| Formula | Space group | System | Theory | Remark | Computed bandgap [eV] | lab value |
|---|---|---|---|---|---|---|
| Zn2CdMgS4 | Cm, monoclinic | - | DFT-PBEsol | - | 1.9 | - |
| ordered Sn0.5Ge0.5Se | P21/m, monoclinic | - | DFT (LDA) | - | 0.5 | - |
| anatase hafnium oxide | - | (110) face, 7.0-Å-thick slab | DFT (LDA) | - | 3.4 | bulk HfO2 (phase not stated): band gap = 5.68 eV (approximate value) |
| CuCoSi2 | Pmn21, orthorhombic | (010) face, 10.4-Å-thick slab | DFT-PBEsol | - | 0.0 | - |
| AlGa2In2P5 | Cm, monoclinic | (010) face, 7.9-Å-thick slab | DFT-PBEsol | - | 1.3 | - |
| rock salt lithium chloride | Fm-3m, cubic | (001) face, 7.6-Å-thick slab | DFT (LDA) | - | 5.8 | bulk LiCl (rock salt, Fm-3m): band gap = 9.4 eV (mostly low-temperature values) |
| 2H-WSSe | - | isolated sheet, 1-layer | hybrid DFT (HSE06) | - | 2.4 | WSSe (P3m1): optical gap = 1.9 eV (film, 1 layer, 0 K, photoluminescence) |
| orthorhombic germanium selenide | - | isolated sheet, 1-layer | rSCAN | - | 1.3 | GeSe (Pnma): band gap = 1.26 eV (nanostructure, 4 layers, diffuse reflectance) |
| ZnF2 (zinc fluoride) | Fm-3m, cubic | - | revPBE | - | 3.7 | ZnF2 (P42/mnm): band gap = 7.0 eV |
| NaBiS2 (sodium bismuth sulfide) | Fdd2, orthorhombic | (100) face, 10.2-Å-thick slab | HSE06@PBE | - | 1.5 | NaBiS2 (alloy, Fm-3m): band gap = 1.4 eV (nanostructure, optical absorption) |
| Si2P2O | Cmc21, orthorhombic | (010) face, 9.5-Å-thick slab | DFT (LDA) | - | 1.0 | - |
| TlI (thallium iodide) | Fm-3m, cubic | (110) face, 10.1-Å-thick slab | PBE0@PBE | - | 4.0 | bulk TlI (Cmcm): band gap = 2.79 eV |
| ordered Ge0.5Si0.5O2 | P21, monoclinic | (001) face, 7.0-Å-thick slab | HSE06@PBE | - | 4.9 | - |
| 4H-SnSe2 | P63mc | sheet, 5 layers | HSE06@PBE | - | 0.9 | bulk SnSe2 (P-3m1): band gap = 1.0 eV |
| ordered In0.5Al0.5N | I-42d, tetragonal | - | BLYP | - | 1.7 | In0.5Al0.5N (alloy, wurtzite, P63mc): optical gap = 2.56 eV (film, sputtered on sapphire, degenerate n-type 10^20-10^21 cm-3, Burstein-Moss shifted) |
| Y2NiPtSb2 | P-4m2 | - | RPBE | doubtful: the gap is so narrow that the bands may be crossed or inverted | 0.1 | - |
| NiMnCl2Br2 | C2/m, monoclinic | - | rVV10 | - | 0.2 | - |
| HfGeSi2O8 | Pmmm, orthorhombic | - | PBE0@PBE | - | 4.2 | - |
| Al2YSi2 | P-3m1, trigonal | (11-20) face, 8.4-Å-thick slab | DFT-PBEsol | - | 0.0 | bulk Al2YSi2 (CaAl2Si2 type, P-3m1): band gap = 0 eV (a metal, no gap) |
| diamond cubic tin | - | (110) face, 14.1 Å slab, dangling bonds saturated with H | DFT (LDA) | - | 0.0 | bulk Sn (Fd-3m): band gap = 0 eV (at an unstated temperature) |
| monoclinic ZrO2 | P21/c | (010) surface, 5.2 Å film | revPBE | - | 2.2 | bulk ZrO2 (P21/c): band gap = 5.5 eV |
| CoAl | P-6m2, hexagonal | (11-20) face, 6.8-Å-thick slab | DFT-PBE | - | 0.0 | bulk CoAl (Pm-3m): band gap = 0 eV (metallic, no gap) |
| LiTiO2 | - | (001) film, about 8 Å thick, with In for the outermost Ti | optB88-vdW | - | 0.0 | - |
| 1T-tantalum disulfide | - | isolated sheet, 3L | PBE+D3(BJ) | - | 0.0 | - |